DFT results

[SevenNet-l3i5 (machine-learned potential)] ordered Cd1.5Mg0.5SnO4 [No. 6]: bulk modulus = 135 GPa
[PBEsol] B2 AlNi, (110) biaxial strain, ε = +1.6%: density of electronic states g(E) within roughly 0.2 eV on either side of the Fermi level = 0.418 states/eV per atom, average electron speed at the Fermi level = 7.296 10⁵ m/s, energy relative to the unstrained structure = 5.936 meV/atom, average in-plane stress (σ_xx + σ_yy)/2 (tensile > 0) = 5.027 GPa
[HSE06@PBE] MgZnO2 [P-4m2], +2.4% biaxial strain in the (100) plane, other dimensions held: calculated min. direct gap = 3.351 eV [experiment: MgZnO2 (alloy, P63mc): band gap = 4.5 eV (film)]
[Buckingham (force field)] TiO2 [No. 180], under biaxial strain of -4.5% in the (11-20) plane, other dimensions fixed: energy relative to the unstrained structure = 44.75 meV/atom, average in-plane stress (σ_xx + σ_yy)/2 (tensile > 0) = -7.810 GPa